{"formula": "Cd4SeS3", "sg": "P-43m", "xc": "Stillinger-Weber (force field)", "average volume per atom [A^3/atom]": 25.5}
{"formula": "FePtSb", "sg": "P6̄2m, hexagonal", "case": "at 6 GPa", "xc": "DFT-PBE", "average volume per atom [A^3/atom]": 16.3}
{"formula": "Sn₃Ge₂Si", "sg": "Cm, monoclinic", "case": "-2.4% uniaxial strain along [100]", "xc": "GFN1-xTB (tight binding)", "average volume per atom [A^3/atom]": 27.6}
{"formula": "Pd₃Co₃Si₂", "sg": "Pmmm, orthorhombic", "xc": "SevenNet-l3i5 (machine-learned potential)", "average volume per atom [A^3/atom]": 12.8}
{"formula": "IrPt₇Si₈", "sg": "Pm, monoclinic", "case": "-3% biaxial strain in the (100) plane", "xc": "DFT-r2SCAN", "average volume per atom [A^3/atom]": 14.5}
{"formula": "ordered Zr₀.₅Ti₀.₅O₂", "sg": "P4/mmm, tetragonal", "xc": "rigid-ion Morse (force field)", "average volume per atom [A^3/atom]": 10.5}
{"formula": "SnSi₂CGe₂", "sg": "P3m1, trigonal", "case": "-1% biaxial strain in the (0001) plane", "xc": "DFT-PBEsol", "average volume per atom [A^3/atom]": 19.0}
{"formula": "Rb2MnO3", "sg": "Cmce", "xc": "PBE+U", "average volume per atom [A^3/atom]": 20.2}
{"formula": "AlZn", "sg": "P6̄m2, hexagonal", "xc": "DFT-PBE", "average volume per atom [A^3/atom]": 16.1}
{"formula": "PtNi₃", "sg": "Pmmm, orthorhombic", "case": "+1.6% uniaxial strain along [010]", "xc": "PET-OMat-S (machine-learned potential)", "average volume per atom [A^3/atom]": 12.2}
{"formula": "CSi₃", "sg": "P4̄m2, tetragonal", "case": "at 3 GPa", "xc": "DFT (LDA)", "average volume per atom [A^3/atom]": 14.2}
{"formula": "Au3CuSn4", "sg": "C2/m", "case": "+2% biaxial strain in the (001) plane", "xc": "DFT-PBEsol", "average volume per atom [A^3/atom]": 21.8}
{"formula": "TiCoPtAl", "sg": "P4mm, tetragonal", "xc": "SevenNet-l3i5 (machine-learned potential)", "average volume per atom [A^3/atom]": 13.9}
{"formula": "GeSiC2", "sg": "P3m1", "xc": "PET-MAD-S 1.6 (machine-learned potential)", "average volume per atom [A^3/atom]": 11.1}
{"formula": "ordered PbSe₀.₅Te₀.₅", "sg": "Pmc2₁, orthorhombic", "xc": "DFT-PBEsol", "average volume per atom [A^3/atom]": 31.3}
{"formula": "Mg4CuS5", "sg": "I4/mmm", "xc": "SevenNet-0 (machine-learned potential)", "average volume per atom [A^3/atom]": 17.2}
{"formula": "Pt3NiGeSi3", "sg": "Pm", "case": "at 8 GPa", "xc": "PET-OMat-S (machine-learned potential)", "average volume per atom [A^3/atom]": 14.3}
{"formula": "ordered Sr₀.₅Ca₀.₅F₂", "sg": "P4/mmm, tetragonal", "xc": "DFT-PBE", "average volume per atom [A^3/atom]": 15.4}
{"formula": "10H-ZnS", "case": "-0.8% biaxial strain in the (0001) plane", "xc": "MACE-MPA-0 (machine-learned potential)", "average volume per atom [A^3/atom]": 20.0, "experimental value": "unstrained ZnS (10-layer polytype, P63mc): volume = 19.76 Å³/atom (diffraction)"}
{"formula": "Fe₅Ni", "sg": "Cmmm, orthorhombic", "xc": "PET-OMat-S (machine-learned potential)", "average volume per atom [A^3/atom]": 11.5}
{"formula": "TaSbO₅", "sg": "I4mm, tetragonal", "case": "at 10 GPa", "xc": "DFT-PBEsol", "average volume per atom [A^3/atom]": 17.2}
{"formula": "Sn7Si5", "sg": "P3m1", "case": "+1.2% uniaxial strain along [11-20]", "xc": "SevenNet-l3i5 (machine-learned potential)", "average volume per atom [A^3/atom]": 29.0}
{"formula": "Na₂GeO₃", "sg": "Cmc2₁, orthorhombic", "case": "at 20 GPa", "xc": "DFT (LDA)", "average volume per atom [A^3/atom]": 9.4, "experimental value": "Na2GeO3 (Cmc21) at ambient pressure: volume = 13.78 Å³/atom (diffraction)"}
{"formula": "TiWRu₃Ni₃", "sg": "Pmm2, orthorhombic", "xc": "DFT-PBE", "average volume per atom [A^3/atom]": 13.2}